Computed values

[DFT-HSE06] In2AgSbTe2 [I-4m2]: computed band gap = 0.5 eV
[DFT-HSE06] magnesium tin nitride MgSnN2 [Pna2_1]: computed band gap = 2.3 eV [observed: MgSnN2 (alloy, Fm-3m): band gap = 2.3 eV]
[DFT-r2SCAN] sodium vanadium oxide NaV8O14 [Pmc2_1]: computed band gap = 0.0 eV
[DFT-HSE06] ordered SiTe0.25S0.75 [Pmn2_1]: computed band gap = 0.5 eV
[DFT-HSE06] CuCdAlTe3 [I-42d]: computed band gap = 1.9 eV
[DFT-HSE06] CdIn2S4 [Fd-3m]: computed band gap = 2.3 eV [observed: band gap = 2.3 eV (thiospinel, powder, UV-vis/NIR diffuse reflectance)]
[DFT-HSE06] P4S3I2 [P-1]: computed band gap = 2.9 eV
[DFT-HSE06] Ne63Br [Fm-3m]: computed band gap = 0.0 eV